Computed values

Calculations on CsO₃Br (112̄0) (R3m, No. 160) (6.4 Å film) with hybrid DFT (HSE06) yield a calculated direct gap E_g,dir of 6.297 eV.

Calculations on MgCdHgTe₃ (010) (Cm, No. 8) (4.6 Å film) with hybrid DFT (HSE06) yield a calculated direct gap E_g,dir of 2.716 eV.

With HISS+SOC, we obtain for ordered Mg₀.₅Hg₀.₂₅Zn₀.₂₅S (100) (I4̄2m, No. 121) (5.7 Å film) a calculated direct gap E_g,dir of 3.428 eV.

With hybrid DFT (HSE06), we obtain for CuInSTe (010) (Cc, No. 9) (8.2 Å film) a calculated direct gap E_g,dir of 1.779 eV.

Calculations on a film with its surfaces parallel to the (010) planes of K₂NaGaAs₂ (about 7 Å thick, with Rb for the outermost K) with PBEsol+D3(BJ) yield a calculated direct gap E_g,dir of 0.652 eV.

Calculations on the (100) surface of Cu2SnS3 (Cmc21) (5.7 Å film) with hybrid DFT (HSE06) yield a calculated direct gap E_g,dir of 2.083 eV.

With DFT-LDA, we obtain for the (100) surface of BaMg2O3 (Immm) (7.1 Å film) a calculated direct gap E_g,dir of 2.773 eV.

Calculations on ordered SnSe₁.₅Te₀.₅ (Pmn2₁, No. 31) with HSE12s yield a calculated direct gap E_g,dir of 0.290 eV.

With rMS-RPBEl, we obtain for Ca₂MgO₃ (001) (Immm, No. 71) (14.6 Å film) a calculated direct gap E_g,dir of 2.188 eV.

Calculations on Ba₂BiNbO₆ (010) (C2/m, No. 12) (9.0 Å film) with r2SCAN+rVV10 yield a calculated direct gap E_g,dir of 0.863 eV. Experimentally, Ba2BiNbO6 (double perovskite, R-3) has a smallest direct gap of 3.24 eV (film, UV-vis transmission and reflection).

Calculations on Ca2GeS4 (Fddd) with HISS+SOC yield a calculated direct gap E_g,dir of 3.700 eV and a hole effective mass (harmonic mean over directions) of 0.860 mₑ.

Calculations on the (111) surface of Cs2ThCl6 (Fm-3m) (12.3 Å film) with TASK yield a calculated direct gap E_g,dir of 5.999 eV.

Calculations on a free-standing 2D crystal of ordered AuBr₀.₅I₀.₅ (P4₂cm, No. 101) (4 layers) with HISS yield a calculated direct gap E_g,dir of 1.638 eV and a hole effective mass (harmonic mean over directions) of 0.373 mₑ.

Calculations on the (100) surface of KInTe2 (I4/mcm) (8.6 Å film) with HISS+SOC yield a calculated direct gap E_g,dir of 2.455 eV.

Calculations on the (11-20) surface of GaAl3P2As2 (P3m1) (5.9 Å film) with HISS yield a calculated direct gap E_g,dir of 2.043 eV.

Calculations on MgNb₂S₄ (Pnnm, No. 58) with HISS yield a calculated direct gap E_g,dir of 1.507 eV.